Calculated properties

| formula | space group | case | method | result | experiment |
|---|---|---|---|---|---|
| Rh-Nb-In compound Rh2NbIn | I4/mmm | (213) slab | r²SCAN+rVV10 | surface energy 2.22 J/m² | - |
| NaCaLuF6 | P3 | (01-11) surface | r2SCAN | surface energy 0.71 J/m² | - |
| KSbCl4 | P2/c | - | r2SCAN | electronic permittivity by r2SCAN 3.37 | - |
| Li3NaGeO4 | I4/m | - | r2SCAN | volume 10.6 Å³ per atom | Li3NaGeO4 (I41/a): volume = 10.90 Å³/atom (293 K, diffraction) |
| indium niobium oxide InNbO3 | R-3 | (0001) slab | r²SCAN+rVV10 | surface energy 0.15 J/m² | - |
| scandium telluride Sc4Te5 | C2/m | (001) slab | r2SCAN | surface energy 0.35 J/m² | - |
| copper uranium fluoride CuUF6 | R-3 | (2-1-16) slab | r²SCAN+rVV10 | surface energy 0.36 J/m² | - |
| barium lutetium copper oxide Ba2LuCuO4 | P4/mmm | (101) slab | r2SCAN | surface energy 0.82 J/m² | - |